LDA run on 6R-PbI2, two-dimensional crystal, 1-layer slab finished: formation energy from the elements = -0.9 eV/atom
GGA-PBEsol run on Ga2TeS, sheet finished: EA = 3.9 eV
GGA-PBEsol run on ZrMoN2 (P3m1), Pb-on-Zr substitution, 1/9 substitution finished: substitution energy E_sub = 4.4 eV
PBE+D3(BJ) run on NbMoSe4 (Cm) finished: volume per atom = 20 Å³ per atom
PBE+D3(BJ) run on Sn3GeO8 (Cmmm), neutral H interstitial, 24-atom cell finished: computed maximum gap around the Fermi energy = 0.911 eV, computed gap between the highest occupied and lowest unoccupied levels = 0.000 eV
LDA run on ZrTiSe4 (P2/m) finished: DOS(EF) = 0.233 states/eV per atom
GGA-PBEsol run on 1T-PdTe2 finished: volume per atom = 24 Å³ per atom [observed: volume 23.90 Å³/atom (113 K, diffraction)]
LDA run on β-MoSi2 (0001), 8.8 Å thick film finished: electron work function = 4.5 eV [observed: MoSi2 (I4/mmm): work function 4.5 eV]
PBE+D3(BJ) run on Te3SeO12 (P-1) finished: hole effective mass mh* harmonically averaged over directions = 5.146 m₀
PET-OMat-S (machine-learned potential) run on Na2Te (110) (Fm-3m), 12.9 Å thick film finished: surface energy = 0.3 J/m^2
GGA-PBE run on ZnHfSb2 (11-20) (R3m), 9.0 Å thick film finished: mean nearest-neighbour (NN) spacing = 2.808 Å, separation of the film's two opposite outermost atomic planes = 6.389 Å, shortest interatomic distance = 2.686 Å
GGA-PBE run on YSi2TaO8 (I-4m2) finished: computed bandgap energy = 3.3 eV
r²SCAN run on Ga5PAs4 (Cm), Se-on-As substitution (site 1 of 2), 1/12 substitution finished: cell parameter a = 6.906 Å, b = 20.02 Å, c = 3.983 Å, average distance from the dopant site to its 4 nearest neighbors = 2.563 Å, relative change in volume per atom = 1.610 %
GGA-PBEsol run on FeB-type TiSi (001), 7.4 Å thick film (remark: doubtful: it includes the strain energy of another functional's geometry) finished: surface energy = 2.7 J/m^2
GGA-PBEsol run on Lu2Al2GeSi (100) (Imm2), 5.9 Å thick film (remark: doubtful: the cell's symmetry or starting geometry may have kept it from a lower structure) finished: D(E) averaged from about 0.2 eV below to about 0.2 eV above EF = 0.689 states/eV per atom
GGA-PBE run on Hg2ZnS2Se (11-20) (P3m1), 10.4 Å thick film finished: surface energy = 0.1 J/m^2